Calculated properties

Within r²SCAN, Se$_{4}$SnZn$_{2}$ [I$\bar{4}$2m] is found to have a volume of 26 Å³/atom. Ge$_{3}$Ni$_{2}$Sc [I4/mmm] was studied in r²SCAN, where its shear modulus equals 55 GPa and its Young's modulus equals 145 GPa. Within HSE, Ba$_{16}$Cu$_{32}$O$_{31}$S [Imm2] is found to have a volume of 17 Å³/atom. Within the study of adsorption in HSE06 (starting from r²SCAN+rVV10's structures), the (112) surface plane of PS$_{4}$Y [I4$_{1}$/acd] (slab: large) is found to have an adsorption energy of CO by HSE06 of -0.47 eV. Within RPA, on RPBE's structures, the (111) surface of VPt3 [Pm-3m] (sites: 1) is found to have an adsorption energy of O in the RPA of -0.48 eV. Within the study of a defect (r²SCAN, against HSE06's band edges), the Zn$_{Ag}$ defect in Ag$_{2}$Ga$_{2}$SSe$_{3}$ [C2] is found to have a defect's formation energy in mid-gap, under the growth that favours it of 0.42 eV. Within r²SCAN, Mg$_{2}$NSc$_{6}$ [Fm$\bar{3}$m] is found to have a volume of 21 Å³/atom. Within r²SCAN, interstitial H in FeCo2B [Pnma] is found to have a binding energy of one added H atom of -0.50 eV, a volume that one added H atom takes up of 2.1 Å³, a change of the cell's net moment with one H atom added of -0.20 μB and a net moment lost on adding one H atom of 0.20 μB. Within r²SCAN+U, BaO$_{8}$V$_{2}$Zn$_{2}$ [P$\bar{3}$] is found to have an energy of formation of -2.4 eV/atom. Experimentally, LiBa4Mo2N7 (P2/c) has a volume of 18.27 Å³/atom (diffraction). Within r²SCAN, LiBa4Mo2N7 [P2/c] is found to have a volume of 18 Å³/atom. Al$_{2}$Fe$_{3}$W [Cmmm] was studied in r²SCAN, where its shear modulus equals 141 GPa and its Young's modulus equals 335 GPa. Within r²SCAN+rVV10, LiSrIn4 [Cmcm] (face: (0 1 0), rich: In) is found to have a surface energy of the lowest termination of (010) at the In-rich limit of 0.66 J/m². Cs$_{7}$Ge$_{4}$Hg$_{4}$SrTe$_{16}$ [P1] was studied in HSEsol, where its density equals 6.02 g/cm³ and its energy above competing phases equals 52 meV/atom. Y7RhNb8O32 [C2] (no spin) was studied in r²SCANh, where its computed band gap equals 3.0 eV. BHg$_{3}$O$_{7}$Sb [Pna2$_{1}$] was studied in r²SCAN, where its volume equals 15 Å³/atom. Within r²SCAN, BNi$_{4}$Th [P6/mmm] is found to have a volume of 13 Å³/atom. Ba2GeP2 [P21/c] was studied in r²SCAN+rVV10, where its shear modulus equals 26 GPa and its Young's modulus equals 65 GPa. Within rev-vdW-DF2, CdSbBr [P21/m] is found to have a computed least direct gap of 0.98 eV. Cs$_{3}$I$_{7}$In$_{2}$ [C2/m] was studied in r²SCANh, where its energy of formation equals -1.2 eV/atom. Within r²SCAN+U, BaSr4O5 [C2/m] is found to have a net moment of 0.0 μB/atom. Within r²SCAN, a neutral Se vacancy in Sc2InSe4 [Cmcm] is found to have a change of the net moment by a vacancy of 0.00 μB. UPrTe6 [Amm2] was studied in r²SCAN+D4 (remark: 4f moments left out; the magnetic order is undecided), where its net moment equals 0.3 μB/atom. Within r²SCAN, MgO$_{4}$Te [P2$_{1}$/c] is found to have an electrons' distance to the next band at their edge of 3.27 eV, a holes' least distance to the next band, among the states near their edge of 0.23 eV, a hole mass in the lightest direction of 1.64 mₑ, a hole mass in the heaviest direction of 3.04 mₑ, a distance from the holes' edge to the other spin's of 0.00 eV and a holes' distance to the next band at their edge of 0.30 eV. Within r²SCAN, Ca3Ir [Pnma] is found to have an elongation of the equilibrium shape of 1.28, a flatness of the equilibrium shape of 1.11, a share of the equilibrium shape on its main form of face of 23 %, a mean surface energy of the equilibrium shape of 0.67 J/m², a formation energy of a 5 nm particle of -0.175 eV per atom and a sphericity of the equilibrium shape of 0.95.